Simulation summary

1. InGa2Al2As5 (010) (Cm), 6.2 Å film: PBE+D3 E_vac − E_CBM 4.74 eV
2. HfZrCN (110) (P4/mmm), 9.2 Å film: PET-OMAD-S (machine-learned potential) surface energy σ 1.59 J m-2
3. B4N3P (11-20) (P3m1), 6.7 Å film: DFT-LDA (remark: doubtful: it includes the strain energy of another functional's geometry) surface energy σ 0.78 J m-2
4. nickel: DFT (PBEsol) volume per atom 10.4 Å³/atom; vs observed: volume = 10.94 Å³/atom (293 K, diffraction)
5. Sc3Al, (111)-cut slab, about 10 Å thick, with Zr for the outermost Sc: DFT (PBEsol) mean nearest-neighbour (NN) spacing 2.965 Å, thickness between the outermost atoms 7.464 Å, nearest-neighbour distance from a substitution site to the rest of the slab 2.946 Å
6. Cs3Rb3Cl3IBr2 (Cmm2), neutral chlorine vacancy defect (v_Cl) (next to 2 Br, 4 Cl, 4 Cs and 4 Rb), 36-atom cell: DFT (PBEsol) average outward displacement of the defect's nearest neighbors 0.026 Å, largest displacement of a host atom 0.076 Å
7. ordered MoS1.5Se0.5 (P3m1), neutral sulfur vacancy defect (v_S) (site 3 of 3), 24-atom cell: PBE+D3(BJ) average outward displacement of the defect's nearest neighbors -0.024 Å, largest displacement of a host atom 0.037 Å
8. Ti3Ta3Al2C4 (P-3m1), neutral titanium vacancy defect (v_Ti) (3-fold site), 48-atom cell, from the pure elements: MACE-MPA-0 (machine-learned potential) energy of formation 4.47 eV
9. BiGaCS (R3m), atomically thin sheet, 3 layers: SevenNet-l3i5+D3(BJ) (machine-learned potential) cleavage energy E_cl 0.37 J m-2
10. TiO2 (Pnma), (001) surface, 9.0 Å film: Buckingham (force field) surface energy σ 0.74 J m-2; vs observed: TiO2 (rutile, P42/mnm): mean surface energy = 2.2 J/m² (surface enthalpy)
11. Sn4As3 (R-3m), neutral tin vacancy defect (v_Sn) (3-fold site), 28-atom cell, Sn-rich: DFT (PBE) energy of formation 0.98 eV
12. BaFe2PAs (100) (I4mm), 5.7 Å film: DFT (PBEsol) (remark: doubtful) vacuum work function 3.73 eV
13. RbKGeF6 (P3m1): PET-MAD-S 1.6 (machine-learned potential) volume per atom 14.8 Å³/atom
14. Zr2NbMoN4 (Pmm2), neutral zirconium antisite on the niobium site (Zr_Nb), 32-atom cell: DFT-LDA average outward displacement of the defect's nearest neighbors 0.034 Å, largest displacement of a host atom 0.037 Å
15. MgCdSn2O6 (R3), neutral magnesium vacancy defect (v_Mg), 40-atom cell: PBE+D3 net spin magnetization integrated over the cell 2 μ_B, largest single-site spin moment (m_max) 0.169 μ_B
16. SrAu2As2 (P4/nmm), (100) surface, 4.5 Å film: DFT (PBEsol) DOS within ~0.2 eV of E_F 0.436 states/eV per atom